When Co2Ge3Y2 (Cmcm) is calculated with r²SCAN, the states at the Fermi level is 0.29 per eV per atom. When C2H8Li2N10O3 (P-1) is calculated with r²SCAN+rVV10, the volume is 9.0 Å³/atom. Experiment gives it a volume of 9.37 Å³/atom (100 K, diffraction). When OScY2Zr (P4/mmm) is calculated with r²SCAN, the electrons per atom (filled shells, Y 4d) is 2.1, the band centre from the Fermi level (filled shells, Y 4d) is -1.35 eV, the electrons per atom (filled shells, Sc 3d) is 1.6, the band centre from the Fermi level (filled shells, Sc 3d) is -1.76 eV, the electrons per atom (filled shells, Zr 4d) is 3.0 and the band centre from the Fermi level (filled shells, Zr 4d) is -1.03 eV. When MoNiRu (Cmcm) is calculated with r²SCAN, the nearest neighbours (Mo–Ni) is 2.58 Å, the nearest neighbours (Ni–Ni) is 2.58 Å and the nearest neighbours (Mo–Ru) is 2.61 Å.